r2SCAN+rVV10 predicts that Sn2GeTe6 (R-3, No. 148) has a mean atomic volume of 30 A^3/atom.
MS2 gives Ca3Ag3BiP2 (P-6, No. 174) a mean atomic volume of 22 A^3/atom.
MACE-MPA-0 (machine-learned potential) gives Nb3Au (Pm-3n, No. 223) ((111) biaxial strain, ε = +1.5%) a mean atomic volume of 18 A^3/atom. In experiments on unstrained Nb3Au (Pm-3n), the volume is 17.66 Å³/atom (diffraction).
GGA-PBEsol predicts that ordered Ti5Zn4In0.5Ga0.5 (I4/mmm, No. 139) has a mean atomic volume of 15 A^3/atom.
rSCAN gives elemental lead (Pb) (Pm-3n, No. 223) a mean atomic volume of 32 A^3/atom. Experiment gives Pb (Fm-3m) a volume of 30.33 Å³/atom (diffraction).
HSE03 gives Ti5Mo4 (P-3m1, No. 164) ((10-10) biaxial strain, ε = -2.4%) a mean atomic volume of 16 A^3/atom.
PET-OMat-S (machine-learned potential) gives HfTa2Co3Zn6 (Cmm2, No. 35) a mean atomic volume of 15 A^3/atom.
GGA-PBEsol predicts that Rb2MgIBr3 (Immm, No. 71) (at 3 gigapascals) has a mean atomic volume of 32 A^3/atom.
rev-vdW-DF2 gives Cs6OSe2 (P-3m1, No. 164) (at 0.5 gigapascals) a mean atomic volume of 36 A^3/atom.
LDA predicts that Sc3CoAg2 (Cmmm, No. 65) ((001) biaxial strain, ε = +2.4%) has a mean atomic volume of 17 A^3/atom.
HSE predicts that RbK2Cu3As2 (R-3m, No. 166) has a mean atomic volume of 26 A^3/atom.
r²SCAN predicts that Ge3Si2C (Cm) has a mean atomic volume of 18 A^3/atom.
r2SCAN+D3(BJ) predicts that ZrCr2Se8 (P-3m1, No. 164) has a mean atomic volume of 26 A^3/atom.
HSE gives CrVO4-type aluminium orthophosphate a mean atomic volume of 10 A^3/atom. As measured, AlPO4 (P3121) has a volume of 12.86 Å³/atom (diffraction).
r²SCAN gives ordered PbHgS0.5Se1.5 (P3m1, No. 156) a mean atomic volume of 33 A^3/atom.
PET-MAD-S 1.6 (machine-learned potential) gives LaAgSe (P4/nmm, No. 129) a mean atomic volume of 29 A^3/atom.
PET-MAD-S 1.6 (machine-learned potential) predicts that 15R-zinc monosulfide has a mean atomic volume of 20 A^3/atom. When it is measured, the volume is 19.85 Å³/atom (15-layer polytype, diffraction).
r²SCAN predicts that open-framework elemental silicon (Si24) (Cmcm, No. 63) (-0.8% [001] uniaxial strain) has a mean atomic volume of 22 A^3/atom. When unstrained Si (Fd-3m) is measured, the volume is 20.02 Å³/atom (300 K, diffraction).
HSE predicts that GaAl4As4Sb (Imm2) (-1.5% biaxial strain in the (001) plane) has a mean atomic volume of 24 A^3/atom.
vdW-DF predicts that Ru2GeSi (P21) has a mean atomic volume of 15 A^3/atom.
SevenNet-l3i5 (machine-learned potential) gives Ti6IrCu (Pm-3) a mean atomic volume of 16 A^3/atom.
MACE-MPA-0 (machine-learned potential) predicts that Mn2NiPdAl4 (Pmmm, No. 47) ((001) biaxial strain, ε = +3%) has a mean atomic volume of 14 A^3/atom.
PET-OMat-S (machine-learned potential) gives LiScPdGe (P-43m, No. 215) a mean atomic volume of 17 A^3/atom.
PET-OMat-S (machine-learned potential) gives Co2Pd2Fe (I4mm, No. 107) a mean atomic volume of 13 A^3/atom.